formula; symmetry; case; method; remark; result; lab value
monoclinic Ta2CdCl6; C2/m; in the V2CdCl6 lattice; r2SCAN+D3(BJ); without LO-TO splitting; highest optical phonon frequency at Γ 331 cm^-1; -
orthorhombic Na2TaNbO6; Imm2; -; MACE-MPA-0 (machine-learned potential); without LO-TO splitting; highest optical phonon frequency at Γ 927 cm^-1; -
orthorhombic RhIrNi2Al4; Pmm2; -; AM05; -; average volume per atom 12.6 Å3/atom; -
orthorhombic RuPtAgAl3; Amm2; -; PBEsol+DMFT; -; "largest long-lived d-shell local moment in the paramagnetic state 0.158 Bohr magnetons; maximum short-time (τ = 0) d-shell moment 1.397 Bohr magnetons; quasiparticle mass renormalisation 1.117"; -
tetragonal POCl; P4/nmm; -; r2SCAN+D3(BJ); -; average electron effective mass 0.29 mₑ; -
tetragonal KCuC2; P42/mmc; -; LDA; doubtful: it relaxed to a cell whose proportions differ from the given one's by over 8%; average volume per atom 20.4 Å3/atom; volume = 22.92 Å³/atom (diffraction)
rhombohedral Ca2PdPt3; R-3m; -; PBEsol; -; E_form -0.86 eV/atom; -
monoclinic Ba2ReH7; Cm; -; vdW-DF3-opt2; -; average volume per atom 14.1 Å3/atom; -
rhombohedral LuScB2O6; R-3; uniaxial strain ε = -0.5% along [0001]; HSE06; -; average transverse strain 0.121 %; -
tetragonal CdZn4Se5; I-4m2; -; PET-MAD-S 1.6 (machine-learned potential); without LO-TO splitting; highest optical phonon frequency at Γ 234 cm^-1; -
orthorhombic Pb3CdTe4; Pmmm; under biaxial strain of +2% in the (001) plane; r2SCAN; -; average volume per atom 34.1 Å3/atom; -
rhombohedral Pb6HgSTe6; R3m; -; MACE-MPA-0 (machine-learned potential); -; average volume per atom 33.3 Å3/atom; -
tetragonal Nb3Ru4Mo; P4/mmm; -; r2SCAN+SOC; -; near-Fermi-level density of states (DOS, window half-width ≈ 0.2 eV) 1.253 states/eV per atom; -
trigonal BaV2PdO8; P-3; (11-20) biaxial strain, ε∥ = +2%, ε⊥ = 0; r2SCAN; -; "energy relative to the unstrained structure 3.827 meV per atom; average in-plane normal stress (+ tensile, − compressive) 2.079 GPa"; -
rhombohedral AgInSe2; R-3m; uniaxial strain ε = -0.75% along [1-100]; HSE06; -; "energy relative to the unstrained structure 0.240 meV per atom; tension-positive uniaxial stress -0.577 GPa"; -
tetragonal YCuOSe; P4/nmm; at 7.5 GPa; DD-PBE0; -; computed Eg^dir 2.660 eV; YCuOSe (P4/nmm) at ambient pressure: optical gap = 2.58 eV (polycrystal, bulk)
orthorhombic Na2AgSb; Cmcm; -; rev-vdW-DF2; -; computed bandgap energy 0.61 eV; -
trigonal Zr2PtS4Se2; P3m1; -; MACE-MPA-0+D3(BJ) (machine-learned potential); -; lowest ω_opt(Γ) (< 0 if imaginary) 20.65 cm^-1; -
tetragonal FeRh3Al2; P4/mmm; uniaxial strain ε = -1.5% along [100]; r2SCAN; -; average volume per atom 13.2 Å3/atom; -
Ti2Mo2S5Te3; P3m1; +1.5% uniaxial strain along [1-100]; r2SCAN+D3(BJ); -; lowest ω_opt(Γ) (< 0 if imaginary) 15.84 cm^-1; -
trigonal GaAl5P3As3; P3m1; -; r2SCAN; -; "a-axis length 3.932 angstrom; length of lattice vector c 19.41 angstrom; calculated density 3.337 g/cc; mean nearest-neighbour distance 2.396 angstrom"; -
GaAsO4; I-4; on the lattice of AlAsO4; HSE06; -; computed Eg^dir 5.913 eV; -
orthorhombic IrNiCu2; Pmm2; -; r2SCAN; -; "electron-phonon coupling strength λ 0.387; electronic mean free path ℓ at room temperature 4.993 nm"; -
triclinic AlPSSe3; P1; -; r2SCAN-L; doubtful; hole conductivity effective mass (directional harmonic mean) 0.916 mₑ; -